B2 RhAl (Pm-3m), (110) surface, 8.5 Å film by GGA-PBE => N(E) within ~0.2 eV of E_F 0.423 states/eV per atom
intermetallic MgAl (P2/m), (001)-oriented surface, 15.1 Å thick film by GGA-PBE => workfunction 3.4 eV
Sc₄InN₅ (scandium indium nitride) (Immm), (010)-oriented surface, 9.0 Å thick film by GGA-PBEsol => ionization potential 3.9 eV
PdNiSi (palladium nickel silicide) (P6̄2m) by GGA-PBEsol => formation enthalpy -0.7 eV/atom
Sn₂Si₆C₇Ge (P3m1) by rSCAN => N(E) within ~0.4 eV of E_F 0.102 states/eV per atom
GaVC2 (P63mc), (11-20) surface, 8.3 Å film by GGA-PBEsol => ionization potential 4.5 eV
NiAs-type PtSb (P63/mmc), (10-10) surface, 7.3 Å film by GGA-PBE => N(E) within ~0.2 eV of E_F 0.674 states/eV per atom
spinel sodium tungstate by optB88-vdW => formation enthalpy -2.5 eV/atom [experiment: formation enthalpy -1543.9 kJ/mol]
CuPt-type InGaAs₂, (112̄0)-oriented surface, 6.3 Å thick film by PBEsol+D3 => ionization potential 5.0 eV
YAgSi (P-62m) by GGA-PBE => atomic volume 20 Å³/atom
low quartz (silica) by SevenNet-l3i5 (machine-learned potential) => atomic volume 13 Å³/atom [experiment: volume 12.56 Å³/atom (diffraction)]
Pb2SSe (P3m1), (11-20) surface, 10.1 Å film by HSE => ionization potential 4.8 eV
MgZn₂S₃ (magnesium zinc sulfide) (Cc) by MACE-MPA-0 (machine-learned potential) => atomic volume 21 Å³/atom
intermetallic Cu₃Sn (P6₃/mmc), (0001)-oriented surface, 4.3 Å thick film by WC (remark: doubtful: it includes the strain energy of another functional's geometry) => surface energy per unit area 1.4 J/m^2
GaAl3PAs3 (R3m), (11-20) surface, 10.0 Å film by GGA-PBE => surface energy per unit area 0.7 J/m^2
HfTiNbN3 (I4mm), (110) surface, 6.6 Å film by GGA-PBE => N(E) within ~0.2 eV of E_F 0.447 states/eV per atom
YRu₂Si₂ (yttrium ruthenium silicide) (I4/mmm), neutral yttrium antisite on the ruthenium site (YRu), 25-atom supercell by r²SCAN => mean radial shift ⟨Δr⟩ of the defect's first neighbours (negative if inward) 0.276 Å, maximum change in position of a host atom 0.278 Å
rutile GeO2 (P42/mnm), (100) surface, 6.6 Å film by PBE+D3 => theoretical band gap 2.4 eV [experiment: bulk GeO2 (rutile, P42/mnm): band gap 4.68 eV]
CdGeBi2 (P-4m2), Sn substituting for Bi, 25% Sn by GGA-PBE => N(E) within ~0.4 eV of E_F 0.469 states/eV per atom
NaNbO3 (R3c) by MACE-MPA-0 (machine-learned potential) => atomic volume 13 Å³/atom [experiment: volume 11.93 Å³/atom (84 K, diffraction)]
2H-CuInO2 (P63/mmc) by SevenNet-0+D3(BJ) (machine-learned potential) => atomic volume 14 Å³/atom [experiment: CuInO2 (R-3m): volume 13.60 Å³/atom (diffraction)]
Ba₂TiSnO₆ (barium titanium tin oxide) (Amm2) by WC => theoretical max. energy gap near E_F 2.049 eV, theoretical energy separation between the highest filled and lowest empty states 2.049 eV
B2NP (R3m), (11-20) surface, 8.6 Å film by rSCAN (remark: doubtful: it includes the strain energy of another functional's geometry) => surface energy per unit area 0.5 J/m^2
SnGe₃S₂Se₂ (Pm), neutral tin vacancy (VSn), 32-atom cell, chemical potentials of the pure elements by r2SCAN+rVV10 (remark: doubtful: it includes the strain energy of another functional's geometry) => defect formation enthalpy ΔH_f 2.3 eV
GaScIn₂O₆ (gallium scandium indium oxide) (R3) by MACE-MPA-0 (machine-learned potential) => θ_D from elastic constants 484.0 K
HfZrTi₂O₈ (hafnium zirconium titanium oxide) (P2), neutral zirconium antisite on the titanium site (ZrTi) (site 2 of 2), 24-atom supercell by HSE => theoretical max. energy gap near E_F 4.602 eV, theoretical energy separation between the highest filled and lowest empty states 4.602 eV
ScVAs₂Br₂ (Pm), nanosheet, 2L by MACE-MPA-0+D3(BJ) (machine-learned potential) => cleavage energy 0.4 J/m^2
ε-gallium selenide, cadmium-for-gallium substitution (CdGa) (site 1 of 2), 1-in-16 replacement by r2SCANh (remark: doubtful) => total magnetic moment per cell 0.500 Bohr magnetons, largest atomic spin magnetic moment 0.068 Bohr magnetons
rock-salt tin arsenide (Fm3̄m), neutral tin vacancy (VSn), 32-atom supercell by GGA-PBEsol => mean radial shift ⟨Δr⟩ of the defect's first neighbours (negative if inward) 0.054 Å, maximum change in position of a host atom 0.054 Å
TaNbN₂ (tantalum niobium nitride) (Pmm2) by PET-MAD-S 1.6 (machine-learned potential) => formation enthalpy -1.4 eV/atom
Mo₃SeS₅ (Cm) by PBE+D3(BJ) (remark: without LO-TO splitting) => highest Γ-point phonon frequency 453 cm^-1
LiBSe2 (P3m1), (11-20) surface, 3.5 Å film by PBE+D3(BJ) (remark: doubtful: it includes the strain energy of another functional's geometry) => surface energy per unit area 0.0 J/m^2